Computed values

delafossite AgGaO2 in No. 166 by HSE06 => net moment 0.00 μB per atom
Al3B2P4O16(PO4) in C2 by r2SCAN => volume 12.8 Å³ per atom
ClF5 in Pnma, no spin by r2SCAN => calculated least direct gap 4.15 eV
PdICl in No. 7 by HSE06 => calculated band gap 1.41 eV
α-ZrNI by r2SCAN+D4 => volume 24.6 Å³ per atom
VMo3O6 in No. 155 by r2SCAN+U => density 6.25 g/cm³, energy above competing phases 13 meV/atom
MnF2 in No. 227 by r2SCAN => volume 31.7 Å³ per atom [expt.: MnF2 (P42/mnm): volume = 13.11 Å³/atom (diffraction)]
CaP in P-62m by r2SCAN => volume 24.1 Å³ per atom
BaBeSiO4 in F-43m by HSE06 => energy of formation -3.02 eV per atom
NaMnF3 in P1 by r2SCAN => net moment 0.67 μB per atom
T-La2CuO4 in No. 139, double counting: following, kelvin: 600 by PBEsol+DMFT at 600 K => magnetic ions' share of the states at the poorer edge of the gap by DMFT, taken as 0 if there is no gap or a wide band sets it 60 %
Ba3AsAt3 in No. 214 by r2SCAN => density 5.43 g/cm³, energy above competing phases 0 meV/atom